Ta3Cu4 [I4/mmm]
functional: MACE-MPA-0 (machine-learned potential)
remark: without LO-TO splitting
highest Γ-point phonon frequency: 202 1/cm

AgAlTiSe4 [I-4, No. 82]
functional: PET-OMAD-S (machine-learned potential)
remark: without LO-TO splitting
highest Γ-point phonon frequency: 346 1/cm

W5AlN6 [P3m1, No. 156]
functional: MACE-MPA-0 (machine-learned potential)
remark: without LO-TO splitting
highest Γ-point phonon frequency: 601 1/cm

WZr2Mo2C5 [R3m]
functional: PET-OMAD-S (machine-learned potential)
remark: without LO-TO splitting
highest Γ-point phonon frequency: 681 1/cm

Nb2TiZr2N5 [R3m]
functional: MACE-MPA-0 (machine-learned potential)
remark: without LO-TO splitting
highest Γ-point phonon frequency: 491 1/cm

Ga4Al3SbAs6 [R3m, No. 160]
functional: SevenNet-l3i5+D3(BJ) (machine-learned potential)
remark: without LO-TO splitting
highest Γ-point phonon frequency: 373 1/cm

YTiNO2 [I2_12_12_1, No. 24]
functional: GGA-PBEsol
remark: without LO-TO splitting
highest Γ-point phonon frequency: 869 1/cm

ZrFeCoIn [F-43m, No. 216]
functional: GGA-PBEsol
remark: without LO-TO splitting
highest Γ-point phonon frequency: 228 1/cm

NaLiZnTe2 [I-4m2, No. 119]
functional: PET-OMAD-S (machine-learned potential)
remark: without LO-TO splitting
highest Γ-point phonon frequency: 347 1/cm

BAl3AsSb3 [P3m1, No. 156]
functional: PET-OMat-S (machine-learned potential)
remark: without LO-TO splitting
highest Γ-point phonon frequency: 514 1/cm

ordered Ga0.8Al0.2As [I-4, No. 82], +1.5% biaxial strain in (001), no Poisson relaxation
functional: r2SCAN meta-GGA
remark: without LO-TO splitting
highest Γ-point phonon frequency: 339 1/cm

B1 lead sulfide, +1% biaxial strain in (110), no Poisson relaxation
functional: PET-MAD-S 1.6 (machine-learned potential)
remark: without LO-TO splitting
highest Γ-point phonon frequency: 65 1/cm
experiment: unstrained PbS (Fm-3m): highest zone-centre phonon 65.04 cm⁻¹ (300 K, zone-centre TO phonon)